Q: What does N12 give for cubic AlN (space group Fm-3m, no. 225)?
A: The calculated direct gap Eg,dir is 5.982 eV.
Experimentally, AlN (F-43m) has a smallest direct gap of 5.93 eV (film, spectroscopic ellipsometry).

Q: What does sX-LDA give for rhombohedral Mg3S3SeZn (space group R3m, no. 160) (+1.5% biaxial strain in (11-20), no Poisson relaxation)?
A: The calculated direct gap Eg,dir is 2.665 eV.

Task: estimate the WC result for monoclinic HNaTe (space group C2, no. 5).
Answer: calculated direct gap Eg,dir 2.483 eV

Q: What does B1WC give for trigonal AlIn2N3 (space group P3m1, no. 156) (under 10 GPa)?
A: The calculated direct gap Eg,dir is 1.584 eV.

Q: What does DFT-r2SCAN give for B1 MgSe (under 6 GPa)?
A: The calculated direct gap Eg,dir is 4.026 eV.
When MgSe (zinc blende, F-43m) at ambient pressure is measured, the band gap is 4.05 eV (300 K).

Task: estimate the DFT (LDA) result for trigonal F6GaNaSr (space group P312, no. 149).
Answer: calculated direct gap Eg,dir 6.344 eV

Task: estimate the LC-ωPBE result for tetragonal BGaP2 (space group P-4m2, no. 115).
Answer: calculated direct gap Eg,dir 6.006 eV

Task: estimate the vdW-DF2 result for GeSiO4 (space group Cmmm) (+1.6% biaxial strain in the (010) plane).
Answer: calculated direct gap Eg,dir 1.628 eV

Task: estimate the PBE0 result for hexagonal C4Ge3Si (space group P-6m2, no. 187).
Answer: calculated direct gap Eg,dir 2.895 eV

Task: estimate the RS-DDH result for orthorhombic InN3ScY (space group Imm2, no. 44) (-1% (001) biaxial strain).
Answer: calculated direct gap Eg,dir 2.338 eV

Task: estimate the DFT-HSE06 result for chalcopyrite N2SiZn (+0.5% (001) biaxial strain).
Answer: calculated direct gap Eg,dir 4.747 eV

Task: estimate the DFT-HSE06 result for cubic Br6Rb2Se (space group Fm-3m, no. 225) (constrained to the Rb2SeCl6 lattice).
Answer: calculated direct gap Eg,dir 2.675 eV